DFT results

zinc-blende SiGe (F-43m), at 3 GPa | AM05 | theoretical bandgap: 0.43 eV; vs experiment: Si0.5Ge0.5 (alloy, amorphous): optical gap = 1.45 eV (film, hydrogenated a-Si,Ge:H, about 50 at.% Ge, glow discharge, Tauc plot)
LiAgF4 (P21/c) | PBE0@PBE | theoretical bandgap: 4.52 eV
hexagonal ordered Sc0.5Al0.5N (P-6m2, No. 187) | rev-vdW-DF2 | theoretical bandgap: 1.75 eV
WSSe, two-dimensional crystal, +1.6% in-plane biaxial strain | GLLB-SC | theoretical bandgap: 1.82 eV
monoclinic PdMgTe4 (P21/c, No. 14), constrained to the MgNiTe4 lattice | DFT (PBE) | theoretical bandgap: 0.00 eV
LiBe2Ge2 (P4/nmm) | PBE+D3 | theoretical bandgap: 0.00 eV
monoclinic B2NP (Cm, No. 8), under uniaxial strain of +2.4% in the [001] direction | HSE06 hybrid DFT | theoretical bandgap: 0.00 eV
aluminum nitride (AlN), +0.8% equibiaxial strain in (10-10) | HSE06 hybrid DFT | theoretical bandgap: 5.48 eV; vs experiment: unstrained AlN (wurtzite, P63mc): band gap = 6.02 eV (298 K)
rhombohedral bismuth oxytelluride (Bi2O2Te) (R3m, No. 160) | HSE06@PBE | theoretical bandgap: 0.59 eV
trigonal Sn4Cd3MgO8 (P3m1, No. 156) | WC | theoretical bandgap: 0.39 eV
trigonal AsGa3N4 (P3m1, No. 156), constrained to the InGa3N4 lattice | PBE0 | theoretical bandgap: 1.41 eV
orthorhombic bismuth selenobromide (BiSeBr) (Pnma, No. 62), constrained to the BiSBr lattice | r2SCAN+D3(BJ) | theoretical bandgap: 1.74 eV; vs experiment: unstrained BiSeBr (Pnma): optical gap = 1.54 eV (light polarised E perpendicular to c)
trigonal Sn3SSe5 (P3m1, No. 156), -1% equibiaxial strain in (0001) | PBE+D3 | theoretical bandgap: 0.49 eV; vs experiment: unstrained Sn3SSe5 (alloy, P-3m1): optical gap = 1.41 eV (300 K, piezoreflectance)
tetragonal HfBa2O4 (I4/mmm, No. 139) | DFT (PBE) | theoretical bandgap: 3.45 eV
tetragonal bismuth vanadate (BiVO4) (P4/nbm, No. 125), -1% equibiaxial strain in (001) | HSE06 hybrid DFT | theoretical bandgap: 2.29 eV
monoclinic GeSiS2Se2 (C2, No. 5), C2 configuration, 67% heteroatomic pairs | HSE06 hybrid DFT | theoretical bandgap: 2.54 eV